We ran r2SCAN+rVV10 on B20 CoSi [P213] (+1.2% uniaxial strain along [110]) and found that its calculated band gap is 0.00 eV.
We ran DFT (PBEsol) on CoNi₄Ru₃ [P4/mmm, #123] (on the lattice of CoPt3Ni4) and found that its N(E) within ~0.2 eV of EF is 1.588 states/eV per atom, its spin polarization near the Fermi level is -26.36 % and its maximum spin magnetic moment on a single atom is 1.834 μ_B.
When ordered Sn₀.₁₂₅Si₀.₈₇₅ [P3m1, #156] (+1.2% biaxial strain in the (0001) plane) is calculated with GFN1-xTB (tight binding), the strain energy is 3.027 meV/atom and the average in-plane stress (tensile positive) is 1.804 GPa.
We ran r2SCAN meta-GGA on Ru (-3% uniaxial strain along [11-20]) and found that its lowest ω_opt(Γ) (< 0 if imaginary) is 192.8 cm-1.
We ran DFT (PBEsol) on B₄Ca₂Co₄NO [Cmmm, #65] (-2.4% uniaxial strain along [100]) and found that its lowest ω_opt(Γ) (< 0 if imaginary) is 176.0 cm-1.
We ran HSE06 hybrid DFT on AsIn₄N₂P [Pm, #6] (+6.75% shear strain between [010] and [001]) and found that its lowest ω_opt(Γ) (< 0 if imaginary) is 43.58 cm-1.
When BeHgS₂ [Cm, #8] (+0.75% biaxial strain in the (001) plane) is calculated with r2SCAN meta-GGA (remark: without LO-TO splitting), the maximum zone-center phonon frequency (no LO-TO splitting) is 544 cm-1.
We ran HSE06+D3 on F [R3̄m, #166] (at 3 GPa) and found that its calculated band gap is 5.66 eV.
Experimentally, unstrained Mn3N2 (I4/mmm) has an ordered moment of 3.4 μB (for Mn, 11 K, neutron powder diffraction). When η-Mn₃N₂ (-1.5% biaxial strain in the (001) plane) is calculated with r2SCAN meta-GGA, the N(E) within ~0.4 eV of EF is 0.336 states/eV per atom, the max. Γ phonon freq. (computed cell) is 618.6 cm-1, the maximum spin magnetic moment on a single atom is 3.451 μ_B and the strain energy is 4.918 meV/atom.
When BIn₃N₂PSb [Cm, #8] is calculated with PET-OMAD-S (machine-learned potential), the formation energy per atom is 0.08 eV atom⁻¹.
When FeSn2 [Fmmm] is calculated with r2SCAN meta-GGA, the formation energy per atom is 0.13 eV atom⁻¹.
We ran vdW-DF3-opt2 on SeTaTe₃Zr [P3m1, #156] (+0.5% biaxial strain in the (0001) plane) and found that its V/N is 27.1 Å3/atom.
When AlGaIn₂N₄ [P4̄2m, #111] (-2% biaxial strain in the (001) plane) is calculated with HSE12s, the calculated band gap is 2.06 eV.
When zinc-blende MgSe [F4̄3m, #216] is calculated with PBEsol on HSE06 bands+SOC, the electron mobility (directional average, 300 K) is 316.6 cm² V⁻¹ s⁻¹, the electron mobility (strain-plane average, 300 K) is 316.6 cm² V⁻¹ s⁻¹ and the μn (300 K, normal to strain plane) is 316.6 cm² V⁻¹ s⁻¹.
When AsBaMg₂P₃Sr₃ [Cm, #8] is calculated with DFT (PBEsol), the electron band mass is 0.40 m_0.
When TiVGe4 [F222] is calculated with DFT (PBEsol), the bulk modulus K is 134 GPa.